DFT results

Calculations on Ti2NbN2 (Immm) with DFT-r2SCAN yield a cell volume per atom of 11.7 A^3/atom.
Calculations on AuPS4 (C2/m) with DFT-r2SCAN yield a cell volume per atom of 31.3 A^3/atom. Measurements on AuPS4 (P-1) find a volume of 26.50 Å³/atom (diffraction).
With DFT-r2SCAN, we obtain for CuNaOF (Pmmm) a cell volume per atom of 11.6 A^3/atom.
Calculations on Ag2BaC3S2 (R-3m) with r2SCAN+rVV10 yield a cell volume per atom of 18.2 A^3/atom.
With r2SCAN+rVV10, we obtain for Fe2RbCl2F5 (I4/mmm) a cell volume per atom of 17.2 A^3/atom.
With DFT-PBE, we obtain for LuNaCs2Cl6 (P-3m1) a cell volume per atom of 34.5 A^3/atom.
Calculations on CsOsCl6 (R-3) with DFT-HSE06 yield a cell volume per atom of 31.6 A^3/atom.
With DFT-r2SCAN, we obtain for Co2Ti3H10 (I4/mmm) a cell volume per atom of 6.5 A^3/atom.